First-principles data

compound & symmetry & case & method & remark & result & experiment \\
\hline
rock-salt TiN & Fm-3m & +0.8% biaxial strain in the (111) plane & DFT-PBEsol & - & DOS within ~0.2 eV of EF 0.411 states/eV per atom; average band velocity magnitude at EF 7.173 10⁵ m/s; total energy per atom referenced to zero strain 2.038 meV/atom; avg. in-plane stress (+ = tension) 4.531 GPa & - \\
LiNbCl₆ & R3̄ & under uniaxial strain of -0.8% in the [0001] direction & PET-OMat-S (machine-learned potential) & - & mean atomic volume 25.8 A^3/atom & - \\
1T-PdTe₂ & - & 1.5 GPa & DFT (r2SCAN) & without LO-TO splitting & ω_max(Γ) 182 cm-1 & - \\
hexagonal MnNiGe & - & under uniaxial strain of -3% in the [11̄00] direction & DFT-PBE & - & mean atomic volume 12.5 A^3/atom & - \\
HfZrO4 & P-4m2 & -1.2% biaxial strain in the (001) plane & DFT (r2SCAN) & - & computed bandgap 4.93 eV & - \\
CrMoO₆ & - & two-dimensional crystal & DFT-PBEsol & doubtful & VBM depth below vacuum 8.67 eV & - \\
HfZr₃CN₃ & R3m & (0001) plane strained biaxially by +2.4% & DFT-PBE & - & relative change in the (0001) interplanar spacing -1.656 % & - \\
simple cubic Bi & - & - & DFT-PBE & - & DOS within ~0.2 eV of EF 0.576 states/eV per atom; average band velocity magnitude at EF 16.36 10⁵ m/s; Voigt–Reuss–Hill shear modulus 17.13 GPa; Young's modulus E in the Hill approximation 45.79 GPa; elastic stiffness coefficient c11 121.0 GPa; elastic stiffness coefficient c12 9.56 GPa & Bi (R-3m): shear modulus = 11.8 GPa (291 K), Young's modulus = 31.7 GPa (298 K) \\
Cu2InGaO4 & P-3m1 & - & DFT-PBEsol & - & elastic stiffness coefficient c33 414.2 GPa; elastic stiffness coefficient c44 22.61 GPa & - \\
Bi₃TiAl₂O₉ & P4/mmm & - & SevenNet-l3i5 (machine-learned potential) & - & ΔEf -2.03 eV atom⁻¹ & - \\
MgHg₂Zn₂S₅ & Imm2 & - & DFT (r2SCAN) & - & average electron effective mass 0.17 m_0 & - \\
NaNiO2 & Cmcm & spins alternating (010) planes & DFT (LDA) & - & total magnetic moment per atom 0.00 μB/atom & - \\
CoPd & R-3m & - & DFT-PBEsol & - & DOS within ~0.2 eV of EF 1.085 states/eV per atom; average band velocity magnitude at EF 3.596 10⁵ m/s; electron spin polarization in an energy window around EF -73.72 %; largest local magnetic moment (spin contribution) 1.970 Bohr magnetons; relative energy E_rel (reference: P6̄m2 structure) 7.84 meV/atom & Co0.5Pd0.5 (alloy, Fm-3m): ordered moment = 1.97 μB (for Co, magnetic diffuse neutron scattering) \\
ordered Zr₀.₅Ti₀.₅O₂ & I4̄m2 & (001) plane strained biaxially by -1% & DFT-PBEsol & - & mean atomic volume 12.7 A^3/atom & - \\
EuFe₂As₂ & I4/mmm & - & DFT-PBE & - & largest local magnetic moment (spin contribution) 6.510 Bohr magnetons & ordered moment = 6.8 μB (for Eu, in the orthorhombic phase that it takes on cooling) \\
Ge₅Si & Imm2 & (001) plane strained biaxially by +1.5% & Tersoff (force field) & - & mean atomic volume 22.6 A^3/atom & - \\
Nb₂MoRu₉ & P4/mmm & (110) plane strained biaxially by -3% & DFT (r2SCAN) & - & relative change in the (110) interplanar spacing 2.307 % & - \\
cubic CsPbBr₃ & Pm3̄m & - & DFT (r2SCAN) & - & computed smallest valence-to-conduction band gap at the same k-point 2.010 eV & - \\
Ti3Co3GeSi2 & P-6 & -2.4% uniaxial strain along [1-100] & DFT (LDA) & - & unit-cell edge length a 5.863 Å; c lattice constant 3.668 Å; calculated density 6.734 g cm⁻³; average nearest-neighbour interatomic distance 2.357 Å; shortest bond length from Si to its first coordination sphere 2.247 Å; largest Si–ligand distance in the first coordination shell 2.565 Å & - \\
ordered Mg₀.₅Zn₀.₅Cl₂ & Cmmm & - & RPBE & - & lowest zone-center optical phonon frequency (negative if imaginary) -30.73 cm-1 & - \\
cubic KCaCl₃ & - & - & SevenNet-l3i5 (machine-learned potential) & - & ΔEf -2.25 eV atom⁻¹ & KCaCl3 (orthorhombic, Pnma): formation enthalpy = -1244.3 kJ/mol, or -2.5793 eV/atom (298 K) \\
InGaY2N4 & P-42m & +0.75% biaxial strain in the (100) plane & DFT-PBE & - & c lattice constant 4.999 Å; calculated density 5.388 g cm⁻³; average nearest-neighbour interatomic distance 2.115 Å; shortest bond length from Y to its first coordination sphere 2.248 Å; largest Y–ligand distance in the first coordination shell 2.249 Å; relative change in the (100) interplanar spacing -1.068 % & - \\
In₂Ga₃Al₃N₈ & Pm & (001) plane strained biaxially by -3% & DFT (r2SCAN) & - & unit-cell edge length a 5.437 Å; lattice constant b 3.140 Å; c lattice constant 10.77 Å; calculated density 5.705 g cm⁻³; average nearest-neighbour interatomic distance 1.913 Å; shortest bond length from Al to its first coordination sphere 1.858 Å & - \\
Mg₄CdSnO₆ & P3̄m1 & fixed Mg₄CdZnO₆ cell & DFT-PBE & - & computed bandgap 0.87 eV & - \\
SrYPd₄C₄ & F222 & - & MACE-MPA-0 (machine-learned potential) & - & ΔEf 0.37 eV atom⁻¹ & - \\
ordered Sc₀.₅Al₀.₅N & C2/m & (001) plane strained biaxially by +2% & DFT (LDA) & - & total energy per atom referenced to zero strain 11.16 meV/atom; avg. in-plane stress (+ = tension) 8.961 GPa & - \\
Hf₂TiN₃ & Immm & (010) plane strained biaxially by +3% & DFT-PBEsol & - & DOS within ~0.2 eV of EF 0.384 states/eV per atom; total energy per atom referenced to zero strain 34.59 meV/atom; avg. in-plane stress (+ = tension) 16.20 GPa & - \\
ordered Sn₀.₅Si₀.₅O₂ & P2₁ & - & DFT-PBEsol & - & average nearest-neighbor distance at the 4-coordinate Sn site 2.013 Å & - \\
TaZrTe₄ & P2/m & - & PBE+D3(BJ) & - & ΔEf -0.59 eV atom⁻¹ & - \\
SrSnBr4 & P4/nmm & at 3 GPa & rVV10 & - & hole effective mass mh* harmonically averaged over directions 0.891 m_0 & - \\
LaLuO3 & P3m1 & +1.5% biaxial strain in the (0001) plane, other dimensions held & MACE-MPA-0 (machine-learned potential) & - & total energy per atom referenced to zero strain 6.305 meV/atom; avg. in-plane stress (+ = tension) 4.431 GPa & - \\
ordered Sn₀.₁Ge₀.₈Si₀.₁ & Cm & - & SevenNet-0 (machine-learned potential) & - & lowest zone-center optical phonon frequency (negative if imaginary) 43.71 cm-1 & - \\